First-principles data

1. TiCo₂PtSi₅ in P3m1: r²SCAN V/N 14 Å³/atom
2. HgZn3S4 in P-43m, P-43m order: r²SCAN V/N 21 Å³/atom
3. Fe2Co2Ni5Au3 in Cm: PBEsol V/N 12 Å³/atom
4. AsSO in I4/mmm: PBEsol V/N 15 Å³/atom
5. Al₇P₆Sb in Cm: GFN1-xTB (tight binding) V/N 22 Å³/atom
6. C₆H₄Br₂O₂Se in Pc, under 1 GPa pressure: r2SCAN+D3(BJ)-ATM V/N 13 Å³/atom [measured: C6H4Br2O2Se (Pc) at ambient pressure: volume 13.96 Å³/atom (120 K, diffraction)]
7. PdAu₅Ni₄ in Cmmm: HSE06 (remark: doubtful) V/N 15 Å³/atom
8. HfVSe₃Te in Pm, ferromagnetic: rev-vdW-DF2 V/N 24 Å³/atom
9. Pd3NiSn2Sb6 in R-3: PBEsol V/N 22 Å³/atom
10. NbMnRuGa in F4̄3m: PBEsol V/N 14 Å³/atom
11. ZrNb₂MoS₈ in P3m1: r2SCAN+D3(BJ) V/N 20 Å³/atom
12. BiGaTe₃ in R3m: PBEsol V/N 29 Å³/atom
13. Na₃CrBr₆ in P3̄1c: r²SCAN V/N 29 Å³/atom
14. CoPtCu₂Al₄ in P4mm: r²SCAN (remark: doubtful: it relaxed to a cell whose proportions differ from the given one's by over 8%) V/N 13 Å³/atom
15. Pd₃Co in P6₃/mmc: PBEsol V/N 14 Å³/atom
16. MgCdTe₂ in P4̄m2: PBEsol+D3(BJ) V/N 33 Å³/atom
17. AlGaNAs in Pmm2, Pmm2-ordered, unlike-pair fraction 22%: MS0 V/N 16 Å³/atom
18. Ga₅AlB₂N₈ in P3m1, under 3 GPa pressure: PET-OMAD-S (machine-learned potential) V/N 10 Å³/atom
19. UGa₂ in P6/mmm: LDA (remark: doubtful: the cell's symmetry or starting geometry may have kept it from a lower structure) V/N 17 Å³/atom [measured: volume 20.52 Å³/atom (diffraction)]
20. UFeS₃ in Cmcm: SevenNet-0 (machine-learned potential) V/N 17 Å³/atom
21. RuNi₄Al₅ in P4/mmm: SevenNet-l3i5 (machine-learned potential) V/N 12 Å³/atom
22. InAl3N2P2 in P3m1: PBEsol V/N 16 Å³/atom
23. Cd₈Te₃Se₅ in Cm: rVV10 V/N 30 Å³/atom
24. Rh₅RuAl₆ in Cmmm: r²SCAN V/N 13 Å³/atom
25. UCoAl in P6̄2m, (0001)-plane biaxial strain: +2.25%: PET-OMat-S (machine-learned potential) V/N 17 Å³/atom
26. Al5NPAs3 in R3m, at 6 GPa: r²SCAN V/N 19 Å³/atom
27. Ag₁₀Te₄SeS in C2, under 6 GPa pressure: r²SCAN V/N 22 Å³/atom
28. CAtN in R3m: r2SCAN+D3(BJ) V/N 27 Å³/atom
29. RuPt₃Ni₄Ge₄ in P3m1: PBEsol V/N 14 Å³/atom
30. ZnSnCl₆ in P3: HSE06 V/N 25 Å³/atom
31. CaAg2PbSSe3 in P1: MACE-MPA-0 (machine-learned potential) V/N 27 Å³/atom
32. W₂Mo₈AlNi in P1̄: r²SCAN V/N 15 Å³/atom